{"compound": "NiI2", "space_group": "C2/m, monoclinic", "system": "uniaxial strain ε = -2.4% along [100]", "method": "rVV10", "volume [Å³ per atom]": 29.3}
{"compound": "ordered Cd0.75Mg0.25S0.75Se0.25", "space_group": "R3m, rhombohedral", "method": "PET-OMAD-S (machine-learned potential)", "elastic constant C44 [GPa]": 13.85, "Poisson's ratio (Hill average)": 0.372, "longitudinal speed of sound in a polycrystal [km/s]": 4.177, "transverse speed of sound in a polycrystal [km/s]": 1.888, "elastic Debye temperature [K]": 216.8}
{"compound": "ScCrC2", "space_group": "P63/mmc, hexagonal", "method": "PBEsol", "density of states within about 0.2 eV of the Fermi level [states/eV per atom]": 0.454}
{"compound": "Cd4HgZnS6", "space_group": "Cm, monoclinic", "method": "WC", "mean electron mass [electron masses]": 0.08}
{"compound": "Ni3Au3Sn2", "space_group": "Pm, monoclinic", "method": "MACE-MPA-0 (machine-learned potential)", "remark": "without LO-TO splitting", "top optical phonon [cm⁻¹]": 195}
{"compound": "Sc3InAl2N6", "space_group": "Cm, monoclinic", "method": "SevenNet-l3i5 (machine-learned potential)", "remark": "without LO-TO splitting", "top optical phonon [cm⁻¹]": 693}
{"compound": "TaPtSe4", "space_group": "C2/c", "system": "+1.5% uniaxial strain along [010]", "method": "PBE+D3(BJ)", "density of states within about 0.4 eV of the Fermi level [states/eV per atom]": 0.501, "energy relative to the unstrained cell [meV/atom]": 1.456, "uniaxial stress, positive in tension [GPa]": 1.579}
{"compound": "TaNbS5", "space_group": "Cm, monoclinic", "method": "LDA", "mean electron mass [electron masses]": 0.58}
{"compound": "FePtNi6", "space_group": "P4/mmm", "system": "+3.6% shear strain between [110] and [001]", "method": "PBEsol", "density of states within about 0.2 eV of the Fermi level [states/eV per atom]": 1.245, "spin polarisation near the Fermi level [%]": -61.25, "largest spin moment on one atom [μB]": 2.807, "energy relative to the unstrained cell [meV/atom]": 6.154, "shear stress [GPa]": 4.942}
{"compound": "Bi2O3", "space_group": "Fd-3m, cubic", "system": "(111) in-plane biaxial strain of +0.5%", "method": "r2SCAN+D3(BJ)", "energy relative to the unstrained cell [meV/atom]": 0.070, "mean in-plane stress, positive in tension [GPa]": 0.408}
{"compound": "Mg5HgSTe2Se3", "space_group": "Cm, monoclinic", "system": "(100) in-plane biaxial strain of +1.2%", "method": "PBEsol", "lattice constant a [Å]": 15.65, "lattice constant b [Å]": 4.367, "lattice constant c [Å]": 10.35, "density [g/cm³]": 4.130, "mean distance to the nearest neighbour [Å]": 2.591, "shortest distance from S to its first shell of neighbours [Å]": 2.496}
{"compound": "In2BAsSb2", "space_group": "P3m1, trigonal", "method": "PBE", "lowest optical phonon at the zone centre (negative if imaginary) [cm⁻¹]": 30.79}
{"compound": "CuAl", "space_group": "Pm-3m, cubic", "method": "PBE", "density [g/cm³]": 5.596, "mean distance to the nearest neighbour [Å]": 2.594, "lattice constant a [Å]": 2.995, "mean distance from the Cu site to its 8 nearest neighbours [Å]": 2.594, "experimental value": "CuAl (η, C2/m): density 5.31 g/cm³"}
{"compound": "Re2CoSi", "space_group": "F-43m, cubic", "method": "r2SCAN", "net moment [μB per atom]": 0.53}
{"compound": "L10 NiFe", "space_group": "P4/mmm", "method": "EAM (force field)", "lowest optical phonon at the zone centre (negative if imaginary) [cm⁻¹]": 376.4}
{"compound": "ZrSn3S8", "system": "sheet", "method": "PBE", "mean distance to the nearest neighbour [Å]": 2.596, "height between the outermost atoms [Å]": 2.963, "lattice constant a [Å]": 7.405, "mean distance from the Zr site to its 6 nearest neighbours [Å]": 2.599}
{"compound": "Mn4Te3Se", "space_group": "R-3m", "system": "+0.75% uniaxial strain along [0001]", "method": "PBE", "calculated band gap [eV]": 0.33}
{"compound": "Cd2MgSeTe2", "space_group": "P3m1, trigonal", "system": "(0001) in-plane biaxial strain of +2%", "method": "PBE", "volume [Å³ per atom]": 34.1}
{"compound": "CaCu2Ge2", "space_group": "I4/mmm, tetragonal", "method": "revPBE", "calculated band gap [eV]": 0.00}
{"compound": "LiYS2", "space_group": "R-3m, rhombohedral", "method": "PBEsol", "bulk modulus [GPa]": 53}
{"compound": "La2YLuO6", "space_group": "Pm", "system": "on the lattice of La2YScO6", "method": "PBE", "mean electron mass [electron masses]": 0.60}
{"compound": "ordered InP0.25Sb0.75", "space_group": "Cm, monoclinic", "method": "PBEsol", "density [g/cm³]": 5.526, "mean distance to the nearest neighbour [Å]": 2.690, "lattice constant a [Å]": 16.67, "lattice constant b [Å]": 4.485, "lattice constant c [Å]": 7.767, "β of the conventional cell [°]": 117.7}
{"compound": "3C-SiC", "space_group": "F-43m", "method": "LDA", "volume [Å³ per atom]": 10.2, "experimental value": "volume 10.35 Å³/atom (diffraction)"}
{"compound": "L12 Au3Ni", "method": "SevenNet-0 (machine-learned potential)", "shear modulus (Hill average) [GPa]": 14.04, "Young's modulus (Hill average) [GPa]": 40.81, "elastic constant C11 [GPa]": 166.4, "elastic constant C12 [GPa]": 134.0, "elastic constant C44 [GPa]": 12.75, "Poisson's ratio (Hill average)": 0.453}
{"compound": "W3SnS7Se", "space_group": "P3m1", "system": "on the lattice of W3VS7Se", "method": "PBEsol", "density of states within about 0.4 eV of the Fermi level [states/eV per atom]": 0.133}
{"compound": "ordered Si0.5Ge2.5N4", "space_group": "Pm, monoclinic", "system": "+2.25% [010]/[001] shear strain", "method": "optB86b-vdW", "mean electron mass [electron masses]": 0.27}
{"compound": "W3Pt", "space_group": "Pm-3m, cubic", "system": "cell parameters taken from Ni3Pt", "method": "PBE", "mean distance to the nearest neighbour [Å]": 2.584, "mean distance from the W site to its 12 nearest neighbours [Å]": 2.584}
{"compound": "Pb2ZnReO6", "space_group": "Fm-3m", "method": "PBE", "density of states within about 0.2 eV of the Fermi level [states/eV per atom]": 0.400, "spin polarisation near the Fermi level [%]": 40.80, "largest spin moment on one atom [μB]": 0.471}
{"compound": "ZnIn", "space_group": "Pmma, orthorhombic", "system": "cell parameters taken from MgZn", "method": "CHGNet 0.3.0 (machine-learned potential)", "lowest optical phonon at the zone centre (negative if imaginary) [cm⁻¹]": -36.25}
{"compound": "K3SbS4", "space_group": "I-43m, cubic", "method": "PBE", "energy of formation [eV per atom]": -0.89}
{"compound": "ordered In2S1.5Se1.5", "space_group": "P2/m, monoclinic", "method": "LDA", "volume [Å³ per atom]": 23.4}
{"compound": "FeCoSeTe", "space_group": "Pmm2, orthorhombic", "method": "RPBE", "density of states within about 0.2 eV of the Fermi level [states/eV per atom]": 0.524, "mean Fermi velocity [10⁵ m/s]": 3.308}